First-principles data

Task: estimate the DFT-PBE result for C15 HfFe2 (space group Fd-3m).
Answer: lattice constant a 7.007 Å
As measured, it has a = 7.028 Å (C15, 298 K).

Q: What does DFT-r2SCAN give for vacancy-ordered double perovskite Cs2SnCl6 (space group Fm-3m)?
A: The lattice constant a is 10.48 Å, the density is 3.445 g/cm³, the mean distance to the nearest neighbour is 2.733 Å and the shortest distance between two atoms is 2.455 Å.
Experiment gives Cs2SnCl6 (Fm-3m) a = 10.37 Å (K2PtCl6 type (J1_1)).

Q: What does DFT-PBEsol give for Sn substituting for In in Zr2InC MAX phase (space group P63/mmc) (1 in 8)?
A: The lattice constant a is 3.333 Å, the lattice constant c is 14.88 Å, the mean distance from the doped site to its 12 nearest neighbours is 3.237 Å and the change in volume per atom is -0.154 %.

Task: estimate the DFT-r2SCAN result for an In$_{Cd}$ center in CdAs$_2$ (space group I4$_1$22, no. 98) (1 in 8).
Answer: lattice constant a 8.051 Å, lattice constant c 4.771 Å, mean distance from the doped site to its 4 nearest neighbours 2.778 Å and change in volume per atom 1.247 %

Q: What does DFT-PBE give for SnSi4C5 (space group R3m)?
A: The lattice constant a is 3.194 Å and the lattice constant c is 39.42 Å.

Task: estimate the DFT-r2SCAN result for a Si$_{N}$ center (site 2 of 6) in In$_2$AlN$_3$ (space group Cm, no. 8) (8.33% Si).
Answer: lattice constant a 18.08 Å, lattice constant b 3.361 Å, lattice constant c 5.722 Å, mean distance from the doped site to its 4 nearest neighbours 2.384 Å and change in volume per atom 5.556 %

Q: What does DFT-PBE give for Al substituting for Si (site 2 of 3) in Ti4Si3Ge (space group P2/m) (under -1% of biaxial strain in the (001) plane (on the ordered crystal's own axes), 16.7% Al)?
A: The lattice constant a is 4.328 Å, the lattice constant b is 3.616 Å, the lattice constant c is 7.737 Å, the mean distance from the doped site to its 12 nearest neighbours is 2.791 Å and the change in volume per atom is 1.089 %.

Q: What does DFT (LDA) give for In$_4$GaAlAs$_6$ (space group P3m1, no. 156)?
A: The lattice constant a is 4.164 Å and the lattice constant c is 20.44 Å.

Task: estimate the DFT-PBEsol result for CaMgSi (space group Pnma, no. 62).
Answer: lattice constant a 7.392 Å, lattice constant b 4.401 Å, lattice constant c 8.236 Å, density 2.292 g/cm³, mean distance to the nearest neighbour 2.838 Å and shortest distance between two atoms 2.723 Å
In the lab, it shows a = 7.482, b = 4.432, c = 8.313 Å (on the paper's own axes).

Q: What does rVV10 give for YGe2SbTe5 (space group P3m1)?
A: The lattice constant a is 4.348 Å and the lattice constant c is 17.44 Å.

Q: What does DFT-PBEsol give for body-centered cubic V?
A: The lattice constant a is 2.960 Å, the density is 6.525 g/cm³, the mean distance to the nearest neighbour is 2.563 Å and the mean distance from V to its 8 nearest neighbours is 2.563 Å.
When it is measured, a = 3.04 Å (bcc) and the density is 6110 kg/m³ (bcc, 292 K).

Q: What does PBE+D3(BJ) give for a Cl$_{Se}$ center in β-InSe (1 in 16)?
A: The lattice constant a is 4.041 Å, the lattice constant c is 16.82 Å, the mean distance from the doped site to its 3 nearest neighbours is 2.754 Å and the change in volume per atom is 0.196 %.